{"compound": "NbSe2Cl2", "space_group": "C2/m", "method": "r²SCAN", "CBM effective mass [m_0]": 0.57}
{"compound": "LiBH4", "space_group": "#9", "method": "r2SCAN+rVV10", "energy relative to competing phases [meV/atom]": 8}
{"compound": "AgO", "space_group": "#223", "method": "r²SCAN", "heat of formation [eV atom⁻¹]": -0.12, "observed": "AgO (P21/c): formation enthalpy -12 kJ/mol (at 298 K)"}
{"compound": "NiSiSe", "space_group": "#29", "method": "r²SCAN", "net magnetic moment μ [Bohr magnetons per atom]": 0.00}
{"compound": "Ca3Al2Ge4O14", "space_group": "#150", "method": "r²SCAN", "optical dielectric constant": 3.22, "minimum optical vibrational frequency [cm⁻¹]": 40, "maximum phonon frequency ω_max at Γ (with NAC) [cm⁻¹]": 909, "Pekar factor 1/ε∞ − 1/ε_0": 0.256}
{"compound": "Li2HgOCl2", "space_group": "#36", "method": "r2SCAN+rVV10", "maximum electromechanical coupling coefficient k_t² [%]": 19.7, "piezoelectric charge coefficient d33 along the direction of its maximum [pC/N]": 23.0, "largest e33 over all crystal orientations [C/m2]": 0.95, "largest transverse piezoelectric stress coefficient e31,f of a film clamped in plane [C/m2]": 0.46, "piezoelectric voltage coefficient g33 along the direction of its maximum [mV m/N]": 235.5, "largest ratio of the squared effective piezoelectric coefficient e31,f to the absolute permittivity [GPa]": 2.4}
{"compound": "Bi2CdS4", "space_group": "#227", "method": "GGA-PBEsol", "calculated bandgap [eV]": 0.69}
{"compound": "AgScMo2O8", "space_group": "#164", "method": "r²SCAN", "calculated bandgap [eV]": 3.20}
{"compound": "perovskite CaPbO3", "method": "r²SCAN", "ρ_calc [g/cc]": 7.17, "energy relative to competing phases [meV/atom]": 17, "cohesive energy [eV atom⁻¹]": 4.63}
{"compound": "Th2ReTcAl2", "space_group": "#12", "method": "r2SCAN+rVV10", "volume [A^3/atom]": 19.7}
{"compound": "CuGe2P3", "space_group": "#44", "method": "PBEsol, Reuss's bound at 300 K", "Reuss lower bound on the bulk modulus at T = 300 K from GGA-PBEsol [GPa]": 85.5, "observed": "CuGe2P3 (E1, F-43m): bulk modulus 86.7 GPa"}
{"compound": "LiHfCoSn", "space_group": "#216", "method": "r2SCAN+rVV10", "heat of formation [eV atom⁻¹]": -0.42}
{"compound": "InAs", "method": "HSE", "calculated min. direct gap [eV]": 0.43, "observed": "band gap 0.36 eV (zincblende, 298 K)"}
{"compound": "RbMgScF6", "space_group": "#216", "method": "HSE", "calculated min. direct gap [eV]": 9.23}
{"compound": "LuFe2B6", "space_group": "Immm", "method": "r2SCAN, quasi-harmonic to first order", "average linear CTE at 300 K (r2SCAN) [ppm/°C]": 6.0, "linear thermal expansivity α averaged from 300 K to 1000 K using the r2SCAN meta-GGA [ppm/°C]": 7.7, "mode-averaged Grüneisen parameter at 300 K calculated with the r²SCAN functional": 1.18, "thermal pressure coefficient αK_T at 300 K calculated with r²SCAN [MPa/K]": 3.70}
{"compound": "ZrSe2", "space_group": "#164", "method": "a calculation of effective masses (r2SCAN on HSE06+D3's structure, without spin-orbit coupling)", "hole effective mass in the lightest direction [m_0]": 0.16, "effective hole mass mh* along the direction of largest mass [m_0]": 1.44, "vertical energy spacing from the valence band edge to the next band below [eV]": 0.21, "smallest splitting between the lowest and next conduction bands near the conduction band minimum [eV]": 2.38, "smallest energy separation to the next band among states near the valence band maximum [eV]": 0.13, "absolute CBM offset between spin channels [eV]": 0.00}
{"compound": "LiOCN", "space_group": "#160", "method": "r2SCAN+D4", "ρ_calc [g/cc]": 1.92, "energy relative to competing phases [meV/atom]": 101}
{"compound": "KMgP", "space_group": "P4/nmm", "method": "G0W0 from r2SCAN", "calculated lowest direct G₀W₀ quasiparticle gap including SOC [eV]": 3.07, "lowest direct bandgap relative to the fundamental bandgap (one-shot GW with spin-orbit interaction) [eV]": 0.04}
{"compound": "SrPdCl6", "space_group": "#216", "method": "r2SCAN+rVV10", "effective hole mass mh* along the direction of largest mass [m_0]": 1.74, "vertical energy spacing from the valence band edge to the next band below [eV]": 0.00, "smallest splitting between the lowest and next conduction bands near the conduction band minimum [eV]": 1.13, "smallest energy separation to the next band among states near the valence band maximum [eV]": 0.00, "maximum electron or hole effective mass over all directions [m_0]": 1.74, "maximum DOS mass md* of the two carrier types [m_0]": 6.56}
{"compound": "Ba2NdGaO5", "space_group": "#4", "method": "r2SCAN, of the electrons alone, at long wavelengths", "refractive index (RI)": 1.953, "refractive index anisotropy (Δn)": 0.042}
{"compound": "MoRh2Al2Ge3", "space_group": "#2", "method": "r²SCAN", "volume [A^3/atom]": 15.4}
{"compound": "BaNi2P2", "space_group": "#139", "method": "linear response in LDA", "maximum Stoner product Iχ_0": 0.46}
{"compound": "Li4Pd2HF", "space_group": "#164", "method": "r²SCAN", "net magnetic moment μ [Bohr magnetons per atom]": 0.00}
{"compound": "BaCdGa", "space_group": "#187", "method": "DFT-LDA", "heat of formation [eV atom⁻¹]": -0.36}
{"compound": "MgNb2S4", "space_group": "#6", "method": "PET-OMAD", "MLIP-predicted thermal pressure coefficient αK_T at 300 K [MPa/K]": 2.55}
{"compound": "ScIn(PO4)2", "space_group": "#119", "method": "r²SCAN", "volume [A^3/atom]": 10.8}
{"compound": "Mg4Hg3Pb", "space_group": "Im-3m", "method": "r²SCAN", "heat of formation [eV atom⁻¹]": -0.16}
{"compound": "K2HgSe2", "space_group": "#55", "method": "r2SCAN+rVV10", "ρ_calc [g/cc]": 4.57, "energy relative to competing phases [meV/atom]": -25, "cohesive energy [eV atom⁻¹]": 2.59}
{"compound": "Sm2O2S", "space_group": "#164", "method": "r²SCAN", "volume [A^3/atom]": 17.8, "observed": "volume 17.64 Å³/atom (diffraction)"}
{"compound": "ThTe2I2", "space_group": "C2/m", "method": "r2SCAN+D4", "ρ_calc [g/cc]": 6.00, "energy relative to competing phases [meV/atom]": -14}
{"compound": "ThAuSb", "space_group": "#129", "method": "r²SCAN", "heat of formation [eV atom⁻¹]": -0.81}
{"compound": "CoSc(BO3)2", "space_group": "#148", "method": "r²SCAN", "calculated min. direct gap [eV]": 2.10}